First-principles data

When MnSeO3 (Pnma) is measured, the ordered moment is 4.64 μB (perovskite, for Mn, 2.6 K, neutron powder diffraction). Within r2SCANh, MnSeO₃ [Pnma] is found to have a largest atomic magnetic moment of 4.26 μB, a volume magnetization μ0M of 0.00 T and an energy change from FM to the most stable non-FM ordering of -18 meV per magnetic atom.

Within r2SCAN, CuZn2AlS4 [I-42m] is found to have a calculated density of 3.83 g/cm³, a formation energy with respect to competing phases of 1 meV/atom and a cohesive energy (E_coh) of 3.76 eV per atom.

Within revTPSS, CrCu₆₃ [Fm-3m] is found to have a ΔHf of 0.01 eV per atom.

Measurements on MgH2 (P42/mnm) find a density of 1.4 g/cm³ and a cohesive energy of 658.3 kJ/mol (298.15 K, atomisation enthalpy at 298 K). MgH₂ [Pbca] was studied in r2SCAN, where its calculated density equals 1.63 g/cm³, its formation energy with respect to competing phases equals 47 meV/atom and its cohesive energy (E_coh) equals 2.35 eV per atom.

Within r2SCAN, MgAlCrO₄ [Imma] is found to have a calculated density of 4.01 g/cm³, a formation energy with respect to competing phases of 3 meV/atom and a cohesive energy (E_coh) of 5.82 eV per atom.

Within HSE06, EuGd₂BeO₅ [P2₁/c] is found to have a calculated minimum direct band gap of 2.75 eV.

PdGe₃₂Si₃₁ [P-43m] was studied in r2SCAN, where its magnetic moment per atom equals 0.00 Bohr magnetons per atom.

NpNbO₄ [C2/c] was studied in r2SCAN, where its elongation of the equilibrium crystal habit equals 1.07, its flatness of the Wulff polyhedron equals 1.267, its largest {hkl} Wulff area fraction equals 25 %, its weighted surface energy of the Wulff shape equals 0.97 J/m^2, its energy of formation of a 5 nm nanocrystal equals -3.171 eV per atom and its sphericity (Wulff construction) equals 0.93.

Within r2SCAN, DyS [P63/mmc] is found to have a calculated density of 7.69 g/cm³, a formation energy with respect to competing phases of 14 meV/atom and a density of states at the Fermi level of 0.34 per eV per atom.

WMo₄ [C2/m] was studied in r2SCAN, where its elongation of the equilibrium crystal habit equals 1, its flatness of the Wulff polyhedron equals 1.01, its weighted surface energy of the Wulff shape equals 3.193 J/m^2, its energy of formation of a 5 nm nanocrystal equals 0.391 eV per atom and its sphericity (Wulff construction) equals 0.96.

Hg₂SnSiP₄ [I-4] was studied in r2SCANh, where its magnetic moment per atom equals 0.00 Bohr magnetons per atom.

Within r2SCAN+rVV10, LuAgSe₂ [P2₁2₁2₁] is found to have a G-modulus of 26 GPa and a tensile modulus of 69 GPa.

Within r2SCAN, against HSE06's band edges, interstitial Li in Bi12GeO20 [I23] is found to have a donor depth below Ec of 0.16 eV and a depth of the defect's deepest level from the nearer band edge of 0.16 eV.

Within r2SCAN, Fᵢ in MoN₂ [P-6m2] is found to have a binding energy of a single interstitial F atom of -4.02 eV, a partial atomic volume of a single added F atom of 11.1 Å3 and a ΔM_tot of the cell on adding one F atom of 1 μB.

thortveitite-type Mg₂As₂O₇ was studied in r2SCAN, where its ΔHf equals -2.04 eV per atom.

Within r2SCAN, CaNi₄Sn₂ [I4/mcm] is found to have a cell volume per atom of 16.2 Å^3/atom.

Li₄Bi₂O₅ [P-1] was studied in r2SCAN, where its magnetic moment per atom equals 0.00 Bohr magnetons per atom.

Within r2SCAN+rVV10, hexagonal ErInO₃ is found to have a cell volume per atom of 13.6 Å^3/atom.

Fᵢ in SiO₂ [C2/m] was studied in r2SCAN (remark: with the framework broken), where its binding energy of a single interstitial F atom equals 0.24 eV.

Within r2SCAN+rVV10, LiTa3O8 [C2/c] is found to have a G-modulus of 71 GPa and a tensile modulus of 180 GPa.

Within r2SCAN+rVV10, Sn₁₅VTe₁₆ [Im-3m] is found to have a calculated density of 6.45 g/cm³, a formation energy with respect to competing phases of 20 meV/atom, a cohesive energy (E_coh) of 3.32 eV per atom and a density of states at the Fermi level of 0.00 per eV per atom.

Nb₂CF₂ [P-3m1] was studied in r2SCAN, where its calculated density equals 6.20 g/cm³, its cohesive energy (E_coh) equals 6.32 eV per atom and its density of states at the Fermi level equals 0.233 per eV per atom.

Cu2ZnSnTe3Se [P1] was studied in r2SCAN+rVV10, where its B0 equals 57 GPa.

Experimentally, Zr5Si3 (P63/mcm) has a volume of 18.71 Å³/atom (diffraction). Within r2SCAN, Mn5Si3-type Zr₅Si₃ is found to have a cell volume per atom of 19.3 Å^3/atom.